Computed values

[the study of adsorption in BEEF-vdW (on RPBE's structures)] Y3Ge7 (Cmmm), (010) surface plane: spread of the adsorption energy of O over BEEF-vdW's ensemble = 0.47 eV
[HSE06] chalcopyrite ZnSiP2 (I-42d): calculated band gap = 1.98 eV [expt.: band gap = 2.15 eV (chalcopyrite, single crystal, 77 K, pseudodirect, lowest of three valence bands, polarized optical absorption)]
[r2SCAN+rVV10] Na2ZnGe3 (Cm): density = 4.60 g/cm³, energy above competing phases = 26 meV/atom, cohesive energy = 2.82 eV/atom, states at Fermi level = 0.16 per eV per atom
[r2SCAN+rVV10] Sc3HgS (Pnma), (001) surface plane: surface energy = 1.48 J/m²
[r2SCAN+rVV10] Ag2MgGeTe4 (I-42m), (116) surface plane (remark: perhaps lowered by a distortion): surface energy = 0.46 J/m²
[r2SCAN] La2Co (C2/m), (20-1) surface plane, NM calculation: work function = 2.76 eV
[HSEsol] MoAl31Sb8As24 (Cm) (remark: the magnetic order is undecided): largest atomic moment = 1.87 μB, magnetisation = 0.02 T
[r2SCAN+rVV10] ZrMoAl6 (P4/mmm), (112) surface plane: surface energy = 1.74 J/m²
[r2SCAN+U+rVV10] nickel metavanadate (NiV2O6) (P4_2/mnm): net moment = 0.00 μB per atom
[r2SCAN+rVV10] Cd3Te2S (P3m1): bulk modulus = 47 GPa
[r2SCAN+rVV10] Ag8CrSn3Te4S8 (Fmm2), (010) surface (remark: may be polar): surface energy = 0.46 J/m²
[r2SCAN+rVV10] LaBiO2Br2 (Cm), NM calculation: density = 7.06 g/cm³, cohesive energy = 4.89 eV/atom
[the study of a defect (r2SCAN, against HSE06's band edges)] SrCa2O3 (P-3m1), interstitial Na: defect's formation energy in mid-gap, under the growth that favours it = 2.19 eV, interstitial's formation energy in mid-gap, from its element = 2.19 eV
[r2SCAN] Sr3In2UO9 (P2_1/c): shear modulus = 60 GPa, Young's modulus = 157 GPa
[r2SCAN] Ag3ScCl6 (R-3): energy of formation = -1.35 eV per atom
[r2SCAN+rVV10] Li9SrPd3 (C2/m), (001) surface: surface energy = 0.59 J/m²
[r2SCAN+rVV10] Mg3MoO6 (R-3), (11-20) surface (remark: from the mean of two faces 0.6 eV apart; about 0.7 eV less on a face of like energy): semilocal ionisation energy = 6.80 eV, semilocal electron affinity = 3.98 eV
[r2SCAN] Cu2ZrSn (P63/mmc), (10-13) surface: work function = 4.14 eV
[r2SCAN] BiF4 (I4_1/amd): bulk modulus = 54 GPa
[r2SCAN+rVV10] Hf4In5Al (P4/m), (100) surface: surface energy = 1.67 J/m²
[r2SCAN+U+rVV10] Sr2CuF6 (Cmce) (remark: the magnetic order is undecided): net moment = 0.11 μB per atom
[a fit to the RPA's screening (on r2SCAN's bands)] ScIn3S6 (I4_1/amd): inverse range of the screening = 1.24 Å⁻¹
[r2SCAN+U] Mn2Ge3O8 (C2/m), (31-1) surface plane: surface energy = 0.93 J/m²
[r2SCAN] ScZr2Co (Pnma): density = 5.88 g/cm³, energy above competing phases = 64 meV/atom, cohesive energy = 5.15 eV/atom, states at Fermi level = 0.88 per eV per atom
[r2SCAN] Fe4AlSi3 (P4/mmm), interstitial Ga atom (remark: with one Fe atom pushed out of its site): volume that one added Ga atom takes up = 29.3 Å³
[r2SCAN] HgCd5O6 (C2/m), (10-1) surface plane: ionization potential = 4.90 eV
[r2SCAN] Zr2Ti2Co2Al5 (P2/m): shear modulus = 74 GPa, Young's modulus = 184 GPa
[r2SCAN+rVV10] Mg4TeSe3 (R-3m), (01-15) surface plane: surface energy = 0.52 J/m²
[r2SCAN] SrRhGa6 (P4/mmm): net moment = 0.00 μB per atom
[r2SCAN] Ba3MoN4 (Pbca): mean surface energy of the equilibrium shape = 0.63 J/m², share of the equilibrium shape on its main form of face = 54 %, flatness of the equilibrium shape = 1.21, elongation of the equilibrium shape = 1.23, formation energy of a 5 nm particle = -0.965 eV per atom
[r2SCAN] Mn2FeReO6 (P2_1/c), neutral O vacancy: change of the net moment by a vacancy = -2 μB
[r2SCAN] NbRhSi (Pnma): volume = 14.6 Å³ per atom [expt.: volume = 14.48 Å³/atom (diffraction)]